DFT results

* orthoferrite TmFeO3: r2SCAN+D3 (remark: 4f moments left out) μ_spin(Fe) 3.79 μ_B
* orthorhombic CuFe2S3: r2SCANh μ_spin(Fe) 3.46 μ_B; vs measured: ordered moment = 3.2 μB (for Fe, roughly)
* Fe3Al2Si4 (space group Cmcm): HSEsol μ_spin(Fe) 0.00 μ_B
* diiron arsenide (space group P4/nmm): B3LYP μ_spin(Fe) 3.09 μ_B; vs measured: ordered moment = 2.05 μB (Cu2Sb type, for Fe, M(II) site)
* γ′-tetrairon mononitride: r2SCAN-L μ_spin(Fe) 3.04 μ_B; vs measured: ordered moment = 2 μB (perovskite type, for Fe, Fe(f) site)
* iron(II) orthogermanate (space group Fd-3m): BEEF-vdW μ_spin(Fe) 3.45 μ_B; vs measured: ordered moment = 3 μB (for Fe, give or take 0.1, in a non-coplanar order with six propagation vectors, by neutron diffraction, on a single crystal)
* B1 ferrous oxide: r2SCAN+U μ_spin(Fe) 3.37 μ_B; vs measured: ordered moment = 4.03 μB (for Fe, for the composition Fe₀.₉₉O, at 8 K, by neutron diffraction, on a powder)
* FeOCl (space group Pmmn): PBE+U μ_spin(Fe) 3.79 μ_B
* neodymium orthoferrite (NdFeO3): revPBE+D3 (remark: 4f moments left out) μ_spin(Fe) 3.57 μ_B; vs measured: ordered moment = 4.57 μB (orthorhombic perovskite, powder, for Fe, neutron diffraction)
* tetragonal ferrous selenide: PBE+U μ_spin(Fe) 3.34 μ_B
* Heusler Fe2MnSi: r2SCANh μ_spin(Fe) 2.24 μ_B, μ_spin(Mn) 3.42 μ_B; vs measured: ordered moment = 2.3 μB (L2_1 full Heusler, for Mn, neutron diffraction)
* cadmium iron oxide spinel ferrite: revTPSS μ_spin(Fe) 3.74 μ_B
* ilmenite ferrous titanate: HSE06 μ_spin(Fe) 3.43 μ_B; vs measured: ordered moment = 4 μB (for Fe, approximate, neutron diffraction)
* beta-iron monoboride (space group Pnma): B3LYP μ_spin(Fe) 2.88 μ_B; vs measured: ordered moment = 1.1 μB (for Fe, 4 K, magnetisation)
* CaFe4Sb12 skutterudite: r2SCAN+D3 μ_spin(Fe) 1.33 μ_B
* inverse Heusler Fe2CoSi: PBE0 μ_spin(Fe) 3.08 μ_B, μ_spin(Co) 1.67 μ_B